Calculated properties

Task: estimate the DFT-PBEsol result for RbO (Cmce, No. 64).
Answer: onset energy of strong light absorption (abs. coeff. 10/μm) 3.158 eV, reflectivity at 589 nm 9.021 %, RI at 589 nm 1.859, k at 589 nm 0.005, RI at 193 nm 1.835 and k at 193 nm 0.348

Task: estimate the DFT-PBEsol result for AlSb (P4₂/mnm, No. 136).
Answer: onset energy of strong light absorption (abs. coeff. 10/μm) 2.095 eV, reflectivity at 589 nm 41.47 %, RI at 589 nm 4.563, k at 589 nm 0.484, RI at 193 nm 0.684 and k at 193 nm 2.206
As measured, AlSb (F-43m) has a refractive index of 3.2 (298 K).

Task: estimate the TASK result for Ba₂CPNBr₂ (Cm, No. 8).
Answer: onset energy of strong light absorption (abs. coeff. 10/μm) 3.982 eV, reflectivity at 589 nm 9.679 %, RI at 589 nm 1.903, k at 589 nm 0.000, RI at 193 nm 1.869 and k at 193 nm 0.435

Task: estimate the mBEEF result for Ag₂SiSSe₂ (Cmc2₁, No. 36).
Answer: onset energy of strong light absorption (abs. coeff. 10/μm) 2.480 eV, reflectivity at 589 nm 25.16 %, RI at 589 nm 3.003, k at 589 nm 0.165, RI at 193 nm 2.072 and k at 193 nm 1.482

Task: estimate the DSH result for GaPO₄ (I4̄, No. 82).
Answer: onset energy of strong light absorption (abs. coeff. 10/μm) 11.03 eV, reflectivity at 589 nm 3.103 %, RI at 589 nm 1.428, k at 589 nm 0.000, RI at 193 nm 1.484 and k at 193 nm 0.000
In the lab, GaPO4 (cristobalite type) shows a refractive index of 1.56 (at 589 nm).

Task: estimate the DFT-HSE06 result for HfTiGe2O8 (I-4) (1 + 1 superlattice).
Answer: onset energy of strong light absorption (abs. coeff. 10/μm) 4.399 eV, reflectivity at 589 nm 13.68 %, RI at 589 nm 2.174, k at 589 nm 0.000, RI at 193 nm 2.589 and k at 193 nm 0.822

Q: What does DFT-HSE06 give for Pb₂H₂O₂ClBr (P3m1, No. 156)?
A: The onset energy of strong light absorption (abs. coeff. 10/μm) is 4.553 eV, the reflectivity at 589 nm is 13.01 %, the RI at 589 nm is 2.128, the k at 589 nm is 0.000, the RI at 193 nm is 2.341 and the k at 193 nm is 1.482.

Task: estimate the DFT-PBEsol result for Ba2CPNIBr (Pm) (2 + 2 superlattice).
Answer: onset energy of strong light absorption (abs. coeff. 10/μm) 2.798 eV, reflectivity at 589 nm 17.52 %, RI at 589 nm 2.440, k at 589 nm 0.000, RI at 193 nm 1.994 and k at 193 nm 1.230

Q: What does DFT (LDA) give for SiGe (P21) (2 + 2 superlattice)?
A: The onset energy of strong light absorption (abs. coeff. 10/μm) is 1.238 eV, the reflectivity at 589 nm is 63.74 %, the RI at 589 nm is 6.577, the k at 589 nm is 3.893, the RI at 193 nm is 0.715 and the k at 193 nm is 2.703.

Task: estimate the BLYP result for tetragonal PbTiO3 (P4mm).
Answer: onset energy of strong light absorption (abs. coeff. 10/μm) 3.098 eV, reflectivity at 589 nm 20.74 %, RI at 589 nm 2.672, k at 589 nm 0.000, RI at 193 nm 2.149 and k at 193 nm 2.115
In experiments on it, the refractive index is 2.75 (tetragonal, at 589 nm).

Q: What does PBE0 give for Ga2Te3 (I41md)?
A: The onset energy of strong light absorption (abs. coeff. 10/μm) is 3.408 eV, the reflectivity at 589 nm is 21.73 %, the RI at 589 nm is 2.746, the k at 589 nm is 0.000, the RI at 193 nm is 2.200 and the k at 193 nm is 2.137.

Task: estimate the DFT-HSE06 result for CuAgSc2S4 (P2221) (2 + 2 superlattice).
Answer: onset energy of strong light absorption (abs. coeff. 10/μm) 3.328 eV, reflectivity at 589 nm 18.71 %, RI at 589 nm 2.525, k at 589 nm 0.000, RI at 193 nm 2.034 and k at 193 nm 1.284

Q: What does DFT-HSE06 give for K₂ScInO₄ (P6̄m2, No. 187) (2 + 2 superlattice)?
A: The onset energy of strong light absorption (abs. coeff. 10/μm) is 6.009 eV, the reflectivity at 589 nm is 8.587 %, the RI at 589 nm is 1.829, the k at 589 nm is 0.000, the RI at 193 nm is 2.319 and the k at 193 nm is 0.344.

Task: estimate the DD-RSH-CAM result for KNaNb₂O₆ (P4mm, No. 99) (1 + 1 superlattice).
Answer: onset energy of strong light absorption (abs. coeff. 10/μm) 4.962 eV, reflectivity at 589 nm 12.46 %, RI at 589 nm 2.091, k at 589 nm 0.000, RI at 193 nm 2.771 and k at 193 nm 1.028
Experiment gives Na0.5K0.5NbO3 (alloy, Amm2) a refractive index of 2.247 (film, at 670 nm, in the basal plane, 298 K, waveguide refractometry).

Q: What does DFT-PBEsol give for SrCdBiH (P4/nmm, No. 129)?
A: The onset energy of strong light absorption (abs. coeff. 10/μm) is 1.440 eV, the reflectivity at 589 nm is 48.30 %, the k at 589 nm is 2.048, the RI at 193 nm is 0.735 and the k at 193 nm is 1.731.

Q: What does PBE0 give for KO (Cmce, No. 64)?
A: The onset energy of strong light absorption (abs. coeff. 10/μm) is 5.715 eV, the reflectivity at 589 nm is 4.488 %, the RI at 589 nm is 1.538, the k at 589 nm is 0.000, the RI at 193 nm is 1.477 and the k at 193 nm is 0.244.

Q: What does RS-DDH give for Al₂SSe₂ (I4₁md, No. 109)?
A: The onset energy of strong light absorption (abs. coeff. 10/μm) is 5.332 eV, the reflectivity at 589 nm is 13.26 %, the RI at 589 nm is 2.145, the k at 589 nm is 0.000, the RI at 193 nm is 3.416 and the k at 193 nm is 1.167.

Q: What does DFT-HSE06 give for Sr₂MnZnO₂S₂ (P3m1, No. 156) (remark: doubtful: the result may have an error that comes from the set-up or the analysis)?
A: The onset energy of strong light absorption (abs. coeff. 10/μm) is 4.583 eV.

Q: What does CAM-B3LYP give for K₆OSeS (P3̄m1, No. 164) (2 + 2 superlattice)?
A: The onset energy of strong light absorption (abs. coeff. 10/μm) is 6.420 eV, the reflectivity at 589 nm is 6.244 %, the RI at 589 nm is 1.666, the k at 589 nm is 0.000, the RI at 193 nm is 2.060 and the k at 193 nm is 0.152.

Q: What does GW (G0W0@r2SCAN) give for SnGeSe₄ (I4̄, No. 82) (1 + 1 superlattice)?
A: The onset energy of strong light absorption (abs. coeff. 10/μm) is 3.090 eV, the reflectivity at 589 nm is 21.63 %, the RI at 589 nm is 2.739, the k at 589 nm is 0.000, the RI at 193 nm is 2.019 and the k at 193 nm is 1.914.

Task: estimate the DD-r2SCANH result for Sc₂InAlN₄ (Pm, No. 6).
Answer: onset energy of strong light absorption (abs. coeff. 10/μm) 4.607 eV, reflectivity at 589 nm 16.66 %, RI at 589 nm 2.380, k at 589 nm 0.000, RI at 193 nm 3.139 and k at 193 nm 1.237

Task: estimate the DFT-HSE06 result for cubic LaAlO₃ (Pm3̄m, No. 221).
Answer: onset energy of strong light absorption (abs. coeff. 10/μm) 6.817 eV, reflectivity at 589 nm 11.12 %, RI at 589 nm 2.001, k at 589 nm 0.000, RI at 193 nm 2.518 and k at 193 nm 0.033
In the lab, LaAlO3 (R-3c) shows a refractive index of 2 (at 1240 nm, spectroscopic ellipsometry).

Task: estimate the DFT-HSE06 result for Ge (P4₃2₁2, No. 96).
Answer: onset energy of strong light absorption (abs. coeff. 10/μm) 1.618 eV, reflectivity at 589 nm 55.61 %, RI at 589 nm 6.272, k at 589 nm 1.908, RI at 193 nm 0.992 and k at 193 nm 2.690
In the lab, Ge (Fd-3m) shows a refractive index of 4.02 (infrared range).

Task: estimate the DFT (LDA) result for ST12 Si.
Answer: onset energy of strong light absorption (abs. coeff. 10/μm) 1.659 eV, reflectivity at 589 nm 62.52 %, RI at 589 nm 7.064, k at 589 nm 3.220, RI at 193 nm 0.679 and k at 193 nm 2.802
In the lab, Si (Fd-3m) shows a refractive index of 3.5 (at 1300 nm).